Q: What does PBEsol give for CoCrRhSe4 (Cm)?
A: The atomic volume is 16.7 Å³/atom.

Task: estimate the PBEsol result for tetragonal Cd5OS4 (I-4m2).
Answer: electron effective mass m* 0.09 m₀

Task: estimate the r2SCAN result for cubic Co2InGe (Fm-3m).
Answer: atomic volume 13.6 Å³/atom

Q: What does r2SCAN give for C6Cl4F8N2O6 (P-1) (remark: doubtful: it includes the strain energy of another functional's geometry)?
A: The formation enthalpy is -0.83 eV per atom.

Task: estimate the r2SCAN result for orthorhombic BaGa2O4 (Pnma).
Answer: electron effective mass m* 0.36 m₀

Q: What does PBEsol give for tetragonal Mn5Fe2Ni7 (P4/mmm) (+3.6% biaxial strain in the (001) plane)?
A: The lattice parameter a is 3.029 Å, the lattice constant c is 18.37 Å, the volumetric mass density is 7.858 g/cm^3, the mean nearest-neighbour distance is 2.493 Å, the smallest first-neighbour distance of iron is 2.387 Å and the longest Fe bond length in the first coordination shell is 3.029 Å.

Q: What does PBEsol give for BaRu2GeP (I4mm)?
A: The elastic stiffness constant C33 is 72.38 GPa, the elastic stiffness constant C44 is 55.07 GPa, the Poisson's ratio (Voigt–Reuss–Hill average) is 0.228, the speed of sound (longitudinal, polycrystalline) is 4.478 km/s, the isotropic aggregate VS is 2.657 km/s and the Debye temperature derived from elastic moduli is 324.9 K.

Task: estimate the PET-OMat-S (machine-learned potential) result for tetragonal IrCuZnGa (I-4m2).
Answer: bulk elastic modulus 163 GPa

Q: What does PET-OMat-S (machine-learned potential) give for orthorhombic CoPt3Ni3 (Imm2)?
A: The atomic volume is 13.1 Å³/atom.

Q: What does HSE06 give for orthorhombic SrAuIn (Pnma) (+2.25% biaxial strain in the (001) plane, other dimensions held)?
A: The computed band gap is 0.00 eV.

Q: What does SOGGA11 give for chalcopyrite CuBSe2 (-1.5% biaxial strain in the (001) plane)?
A: The computed band gap is 1.15 eV.

Q: What does r2SCAN give for triclinic Ag2MgGeSe2Te2 (P1)?
A: The near-Fermi-level density of states (DOS, window half-width ≈ 0.4 eV) is 0.349 states/eV per atom.

Q: What does r2SCAN give for rhombohedral BAl4PSb4 (R3m)?
A: The atomic volume is 25.4 Å³/atom.

Q: What does PBEsol give for Na8SF6 (R-3)?
A: The electron effective mass m* is 0.48 m₀.

Q: What does PET-OMAD-S (machine-learned potential) give for hexagonal Hf3Zr3PdSb2 (P-62m) (+3% biaxial strain in the (0001) plane)?
A: The atomic volume is 21.6 Å³/atom.

Q: What does HSE06 give for trigonal PdPtNiTe6 (P312)?
A: The near-Fermi-level density of states (DOS, window half-width ≈ 0.2 eV) is 0.302 states/eV per atom.

Q: What does vdW-DF-cx give for tetragonal C3H9In (P4_2/n) (at 4.5 GPa)?
A: The electron effective mass m* is 0.80 m₀.

Task: estimate the PBEsol+SOC result for trigonal PdNi2Co2In (P3m1).
Answer: net spin moment 0.62 Bohr magnetons per atom

Task: estimate the OFR2 result for orthorhombic C4H6N2Te2Ge (Pmmn) (at 4 GPa).
Answer: computed Eg^dir 2.028 eV

Q: What does MACE-MPA-0 (machine-learned potential) give for MgCd3TeSe3 (R3m)?
A: The lowest zone-centre optic mode frequency (negative when imaginary) is 36.44 cm⁻¹.

Q: What does HSE06 give for trigonal Cd5ZnSSe5 (P3m1) (-3% biaxial strain in the (0001) plane)?
A: The strain perpendicular to the (0001) plane is 2.422 %.

Task: estimate the PBEsol result for Cs4CdZnSn2 (C2/m).
Answer: Debye temperature derived from elastic moduli 98.99 K and harmonic mean of the directional hole effective masses 0.564 m₀

Task: estimate the r2SCAN result for tetragonal RbIF (I4/mmm).
Answer: harmonic mean of the directional hole effective masses 1.194 m₀

Task: estimate the BEEF-vdW result for tetragonal LiO2I (P4_2/ncm).
Answer: computed Eg^dir 0.768 eV

Task: estimate the HISS result for triclinic Ag2Zn2AlGaSe6 (P1) (-4.5% uniaxial strain along [010]).
Answer: computed Eg^dir 1.792 eV and harmonic mean of the directional hole effective masses 0.773 m₀

Q: What does r2SCAN give for tetragonal TiSnSe (P4/nmm)?
A: The formation enthalpy is -0.58 eV per atom.

Task: estimate the r2SCAN result for trigonal TiSn2O6 (P-31m).
Answer: formation enthalpy -2.23 eV per atom

Q: What does r2SCAN give for tetragonal IrNi (I4_1/amd)?
A: The bulk elastic modulus is 307 GPa.

Q: What does HSE06 give for Rb2SnBr2I2 (I4/mmm)?
A: The computed Eg^dir is 1.622 eV, the harmonic mean of the directional hole effective masses is 0.179 m₀, the shear modulus (VRH average) is 5.74 GPa, the Young's modulus (Voigt–Reuss–Hill average) is 15.07 GPa, the elastic stiffness constant C11 is 34.11 GPa and the elastic stiffness constant C12 is 4.94 GPa.

Task: estimate the r2SCAN result for monoclinic K3Ag2AuAs2 (C2/m) (+1.2% biaxial strain in the (001) plane).
Answer: longest As bond length in the first coordination shell 2.554 Å and strain perpendicular to the (001) plane -0.876 %

In experiments on C6H8N2O2 (P21/c), a = 3.997, b = 8.918, c = 8.925 Å (single crystal, 173 K, single-crystal X-ray diffraction, on the paper's own axes).
Q: What does r2SCAN+D3(BJ) give for monoclinic C6H8N2O2 (P2_1/c) (at 1.5 GPa)?
A: The lattice parameter a is 3.771 Å, the lattice parameter b is 8.723 Å, the lattice constant c is 8.669 Å, the volumetric mass density is 1.661 g/cm^3, the mean nearest-neighbour distance is 1.161 Å and the smallest first-neighbour distance of carbon is 1.082 Å.

Task: estimate the r2SCAN result for TaNb4N5 (R-3m) (at 1.5 GPa).
Answer: relative volume variation -0.461 %